{"formula": "Fe2LaSi", "sg": "C2/m", "xc": "r²SCAN+rVV10", "electronic density of states near the Fermi level (within about 0.4 eV) [states/eV per atom]": 0.741, "spin polarization around the Fermi energy [%]": -18.29, "largest single-site spin moment (m_max) [μ_B]": 2.139}
{"formula": "K3HCl2", "sg": "P-3m1", "case": "+1.5% uniaxial strain along [11-20], other dimensions held", "xc": "LDA", "calculated minimum direct energy gap [eV]": 3.793}
{"formula": "LaVO4 (lanthanum vanadate)", "sg": "I41/a", "case": "I41/a symmetry prior to optimization", "experiment": "LaVO4 (P21/c): volume 13.91 Å³/atom (diffraction)", "xc": "r2SCAN", "atomic volume [Å³ per atom]": 13.5}
{"formula": "SnGe3O6", "sg": "R3", "case": "under 1.5 GPa", "xc": "optB88-vdW", "remark": "without LO-TO splitting", "ω_max(Γ) [cm^-1]": 613}
{"formula": "D019 SnFe3", "case": "+0.5% [1-100] uniaxial strain", "experiment": "unstrained SnFe3 (P63/mmc): volume 13.98 Å³/atom (diffraction)", "xc": "HSE06", "atomic volume [Å³ per atom]": 14.8}
{"formula": "Rh2O3(II)-type indium oxide", "case": "(010)-plane biaxial strain: +3%", "xc": "PET-OMat-S (machine-learned potential)", "strain energy per atom [meV/atom]": 17.56, "average of the two in-plane principal stresses (tension taken as positive) [GPa]": 6.803}
{"formula": "rock-salt ZnO", "sg": "Fm-3m", "case": "+0.5% uniaxial strain along [001]", "experiment": "unstrained ZnO (P63mc): volume 11.90 Å³/atom (293 K, diffraction)", "xc": "LDA", "atomic volume [Å³ per atom]": 9.4}
{"formula": "CdCu2GeSe3Te", "sg": "Cm", "xc": "LDA", "formation energy per atom [eV/atom]": -0.25}